C8H4F4N2O4 (C2/c): theory against experiment

Volume: expt.: 10.95 Å³/atom (299 K, diffraction) | calculated: r2SCAN+rVV10 10.24 Å³/atom